formula; space group; method; result; measured
antiperovskite Sr3SbN; Pm-3m; HSE; "calculated E_g (direct) 0.96 eV; ρ 4.77 g/cm^3; energy relative to competing phases -117 meV/atom"; band gap = 1.15 eV (powder, diffuse reflectance)
Bi2Cd2Zr3S11; P-3m1; HSE; calculated E_g (direct) 1.74 eV; -